Computed values

Compound & Space group & Functional & Result & experimental value \\
\hline
Ac$_{3}$InO$_{6}$ & R-3, rhombohedral & DFT-r2SCAN & m*$_{DOS}$,e 0.38 m0; lightest principal electron mass 0.38 m0; electron effective mass in the heaviest direction 0.42 m0; CB to CB+1 separation ΔE at the CBM k-point 1.94 eV; valence-band DOS effective mass 10.00 m0; lowest hole effective mass in any crystal direction 3.19 m0 & - \\
MgCdO2 & Fd-3m & DFT-r2SCAN & m*$_{DOS}$,e 0.25 m0; lightest principal electron mass 0.26 m0; electron effective mass in the heaviest direction 0.26 m0; CB to CB+1 separation ΔE at the CBM k-point 3.48 eV; valence-band DOS effective mass 6.57 m0; lowest hole effective mass in any crystal direction 2.18 m0 & - \\
Na$_{2}$CuAs & Cmcm, orthorhombic & r2SCAN+rVV10 & m*$_{DOS}$,e 0.52 m0; lightest principal electron mass 0.14 m0; electron effective mass in the heaviest direction 0.92 m0; CB to CB+1 separation ΔE at the CBM k-point 0.05 eV; valence-band DOS effective mass 1.18 m0; lowest hole effective mass in any crystal direction 0.29 m0 & - \\
BaZnTe2O7 & Ama2, #40 & DFT-r2SCAN & m*$_{DOS}$,e 3.05 m0; lightest principal electron mass 0.48 m0; electron effective mass in the heaviest direction 4.54 m0; CB to CB+1 separation ΔE at the CBM k-point 0.81 eV; valence-band DOS effective mass 3.67 m0; lowest hole effective mass in any crystal direction 0.66 m0 & - \\
Na$_{2}$TeO$_{3}$ & P2$_{1}$/c, monoclinic & r2SCAN+rVV10 & m*$_{DOS}$,e 0.97 m0; lightest principal electron mass 0.38 m0; electron effective mass in the heaviest direction 2.25 m0; CB to CB+1 separation ΔE at the CBM k-point 0.32 eV; valence-band DOS effective mass 3.70 m0; lowest hole effective mass in any crystal direction 0.76 m0 & - \\
PbSeO$_{3}$ & P2$_{1}$/m, monoclinic & DFT-r2SCAN & m*$_{DOS}$,e 0.575 m0; lightest principal electron mass 0.407 m0; electron effective mass in the heaviest direction 1.089 m0; CB to CB+1 separation ΔE at the CBM k-point 0.75 eV; valence-band DOS effective mass 2.794 m0; lowest hole effective mass in any crystal direction 1.045 m0 & - \\
PbSb2O6-type SrSb$_{2}$O$_{6}$ & P-31m, trigonal & DFT-r2SCAN & m*$_{DOS}$,e 0.43 m0; lightest principal electron mass 0.38 m0; electron effective mass in the heaviest direction 0.57 m0; CB to CB+1 separation ΔE at the CBM k-point 3.00 eV; valence-band DOS effective mass 8.47 m0; lowest hole effective mass in any crystal direction 3.07 m0 & - \\
BaMnSbF & P4/nmm & r2SCAN+rVV10 & m*$_{DOS}$,e 3.64 m0; lightest principal electron mass 1.73 m0; electron effective mass in the heaviest direction 3.18 m0; CB to CB+1 separation ΔE at the CBM k-point 0.00 eV; valence-band DOS effective mass 3.13 m0; lowest hole effective mass in any crystal direction 0.42 m0 & - \\
CsCl-type TlI & Pm-3m & r2SCAN+rVV10 & m*$_{DOS}$,e 0.84 m0; lightest principal electron mass 0.35 m0; electron effective mass in the heaviest direction 0.35 m0; CB to CB+1 separation ΔE at the CBM k-point 0.00 eV; valence-band DOS effective mass 3.44 m0; lowest hole effective mass in any crystal direction 0.57 m0 & - \\
Li$_{3}$AuS$_{2}$ & Ibam, orthorhombic & r2SCAN+D4 & m*$_{DOS}$,e 0.62 m0; minimum CB to CB+1 separation ΔE$_{min}$ around the CBM 0.59 eV; lightest principal electron mass 0.38 m0; electron effective mass in the heaviest direction 0.48 m0; CB to CB+1 separation ΔE at the CBM k-point 0.75 eV; valence-band DOS effective mass 0.72 m0 & - \\
CsHgScI6 & I-4 & r2SCAN+rVV10 & m*$_{DOS}$,e 0.78 m0; lightest principal electron mass 0.41 m0; electron effective mass in the heaviest direction 0.81 m0; CB to CB+1 separation ΔE at the CBM k-point 1.62 eV; valence-band DOS effective mass 6.15 m0; lowest hole effective mass in any crystal direction 1.58 m0 & - \\
TlBa$_{2}$BiS$_{4}$ & C2/m, monoclinic & r2SCAN+rVV10 & m*$_{DOS}$,e 0.61 m0; lightest principal electron mass 0.23 m0; electron effective mass in the heaviest direction 1.33 m0; CB to CB+1 separation ΔE at the CBM k-point 0.20 eV; valence-band DOS effective mass 0.39 m0; lowest hole effective mass in any crystal direction 0.25 m0 & - \\
Mn$_{3}$As$_{2}$ & Pn-3m, cubic & r2SCAN+rVV10 & m*$_{DOS}$,e 2.27 m0; lightest principal electron mass 1.05 m0; electron effective mass in the heaviest direction 1.05 m0; CB to CB+1 separation ΔE at the CBM k-point 0.54 eV; valence-band DOS effective mass 6.76 m0; lowest hole effective mass in any crystal direction 1.30 m0 & - \\
Li$_{6}$Ca$_{2}$MgO$_{6}$ & R-3, rhombohedral & DFT-r2SCAN & m*$_{DOS}$,e 0.55 m0; lightest principal electron mass 0.56 m0; electron effective mass in the heaviest direction 0.57 m0; CB to CB+1 separation ΔE at the CBM k-point 2.11 eV; valence-band DOS effective mass 3.81 m0; lowest hole effective mass in any crystal direction 1.68 m0 & - \\
WMo2Se4S2 & P3m1 & r2SCAN+D4 & m*$_{DOS}$,e 2.33 m0; minimum CB to CB+1 separation ΔE$_{min}$ around the CBM 0.01 eV; lightest principal electron mass 0.53 m0; CB to CB+1 separation ΔE at the CBM k-point 0.01 eV; valence-band DOS effective mass 1.43 m0; smallest separation ΔE$_{min}$ to the next band for near-edge hole states 0.37 eV & - \\
CaGe$_{3}$Te$_{4}$ & Pm-3m, cubic & r2SCAN+rVV10 & m*$_{DOS}$,e 0.48 m0; lightest principal electron mass 0.18 m0; electron effective mass in the heaviest direction 0.18 m0; CB to CB+1 separation ΔE at the CBM k-point 0.00 eV; valence-band DOS effective mass 0.16 m0; lowest hole effective mass in any crystal direction 0.07 m0 & - \\
La$_{2}$O$_{2}$Te & I4/mmm, tetragonal & r2SCAN+rVV10 & m*$_{DOS}$,e 3.05 m0; lightest principal electron mass 1.25 m0; electron effective mass in the heaviest direction 3.42 m0; CB to CB+1 separation ΔE at the CBM k-point 0.11 eV; valence-band DOS effective mass 3.26 m0; lowest hole effective mass in any crystal direction 0.41 m0 & - \\
TlInS2-III & P63/mmc & DFT-r2SCAN & m*$_{DOS}$,e 0.51 m0; lightest principal electron mass 0.31 m0; electron effective mass in the heaviest direction 0.32 m0; CB to CB+1 separation ΔE at the CBM k-point 1.28 eV; valence-band DOS effective mass 1.13 m0; lowest hole effective mass in any crystal direction 0.16 m0 & - \\
Ba$_{3}$N$_{2}$H$_{4}$ & R-3m, rhombohedral & r2SCAN+rVV10 & m*$_{DOS}$,e 2.52 m0; lightest principal electron mass 0.80 m0; electron effective mass in the heaviest direction 1.13 m0; CB to CB+1 separation ΔE at the CBM k-point 1.92 eV; valence-band DOS effective mass 6.79 m0; lowest hole effective mass in any crystal direction 1.57 m0 & - \\
TlNbOCl$_{4}$ & C2, monoclinic & r2SCAN+rVV10 & m*$_{DOS}$,e 3.67 m0; lightest principal electron mass 0.64 m0; CB to CB+1 separation ΔE at the CBM k-point 2.33 eV; valence-band DOS effective mass 1.04 m0; lowest hole effective mass in any crystal direction 0.39 m0; hole effective mass in the heaviest direction 2.41 m0 & - \\
Ca3SbI3 & Pm-3m & r2SCAN+rVV10 & m*$_{DOS}$,e 1.09 m0; lightest principal electron mass 0.45 m0; electron effective mass in the heaviest direction 0.45 m0; CB to CB+1 separation ΔE at the CBM k-point 0.00 eV; valence-band DOS effective mass 0.91 m0; lowest hole effective mass in any crystal direction 0.48 m0 & - \\
BeThN$_{2}$ & I-42d, tetragonal & r2SCAN+rVV10 & m*$_{DOS}$,e 2.78 m0; lightest principal electron mass 0.83 m0; electron effective mass in the heaviest direction 0.86 m0; CB to CB+1 separation ΔE at the CBM k-point 1.12 eV; valence-band DOS effective mass 1.63 m0; lowest hole effective mass in any crystal direction 0.50 m0 & - \\
K2PbSnSb2 & P3m1 & r2SCAN+rVV10 & m*$_{DOS}$,e 0.30 m0; lightest principal electron mass 0.17 m0; electron effective mass in the heaviest direction 0.35 m0; CB to CB+1 separation ΔE at the CBM k-point 0.47 eV; valence-band DOS effective mass 0.99 m0; lowest hole effective mass in any crystal direction 0.17 m0 & - \\
Zr$_{2}$N$_{2}$IBr & Pmm2, orthorhombic & r2SCAN+D4 & m*$_{DOS}$,e 1.31 m0; minimum CB to CB+1 separation ΔE$_{min}$ around the CBM 1.45 eV; lightest principal electron mass 0.32 m0; CB to CB+1 separation ΔE at the CBM k-point 1.56 eV; valence-band DOS effective mass 2.69 m0; smallest separation ΔE$_{min}$ to the next band for near-edge hole states 0.24 eV & - \\
Zn3Se2Br2 & P-4m2 & r2SCAN+rVV10 & m*$_{DOS}$,e 0.21 m0; lightest principal electron mass 0.20 m0; electron effective mass in the heaviest direction 0.24 m0; CB to CB+1 separation ΔE at the CBM k-point 1.42 eV; valence-band DOS effective mass 2.52 m0; lowest hole effective mass in any crystal direction 0.72 m0 & - \\
ilmenite CdSnO$_{3}$ & R-3, rhombohedral & DFT-r2SCAN & m*$_{DOS}$,e 0.21 m0; lightest principal electron mass 0.21 m0; electron effective mass in the heaviest direction 0.22 m0; CB to CB+1 separation ΔE at the CBM k-point 4.56 eV; valence-band DOS effective mass 14.77 m0; lowest hole effective mass in any crystal direction 2.06 m0 & - \\
RbCrSe$_{2}$ & R-3m, rhombohedral & r2SCAN+rVV10 & m*$_{DOS}$,e 0.99 m0; lightest principal electron mass 0.40 m0; electron effective mass in the heaviest direction 0.79 m0; CB to CB+1 separation ΔE at the CBM k-point 0.96 eV; valence-band DOS effective mass 2.27 m0; lowest hole effective mass in any crystal direction 1.45 m0 & - \\
2H-WSe$_{2}$ & - & DFT-r2SCAN & m*$_{DOS}$,e 1.95 m0; lightest principal electron mass 0.58 m0; electron effective mass in the heaviest direction 0.59 m0; CB to CB+1 separation ΔE at the CBM k-point 0.65 eV; valence-band DOS effective mass 0.93 m0; lowest hole effective mass in any crystal direction 0.89 m0 & WSe2 (monolayer, P63/mmc): hole mass 0.45 m_e (monolayer, temperature dependence of Shubnikov-de Haas oscillation amplitude) \\
LiCa4Sb2N & I-4m2 & DFT-r2SCAN & m*$_{DOS}$,e 0.58 m0; lightest principal electron mass 0.28 m0; electron effective mass in the heaviest direction 2.63 m0; CB to CB+1 separation ΔE at the CBM k-point 0.30 eV; valence-band DOS effective mass 0.62 m0; lowest hole effective mass in any crystal direction 0.32 m0 & - \\
RhI$_{3}$ & P-1, triclinic & r2SCAN+rVV10 & m*$_{DOS}$,e 2.08 m0; lightest principal electron mass 0.43 m0; electron effective mass in the heaviest direction 6.32 m0; CB to CB+1 separation ΔE at the CBM k-point 0.22 eV; valence-band DOS effective mass 7.22 m0; lowest hole effective mass in any crystal direction 2.27 m0 & - \\
CsYCdSe$_{3}$ & Cmcm, orthorhombic & r2SCAN+rVV10 & m*$_{DOS}$,e 0.92 m0; lightest principal electron mass 0.30 m0; electron effective mass in the heaviest direction 1.25 m0; CB to CB+1 separation ΔE at the CBM k-point 0.35 eV; valence-band DOS effective mass 1.19 m0; lowest hole effective mass in any crystal direction 0.37 m0 & - \\
NaBiS2 & Cccm & r2SCAN+rVV10 & m*$_{DOS}$,e 0.46 m0; lightest principal electron mass 0.17 m0; electron effective mass in the heaviest direction 2.37 m0; CB to CB+1 separation ΔE at the CBM k-point 0.20 eV; valence-band DOS effective mass 0.56 m0; lowest hole effective mass in any crystal direction 0.16 m0 & - \\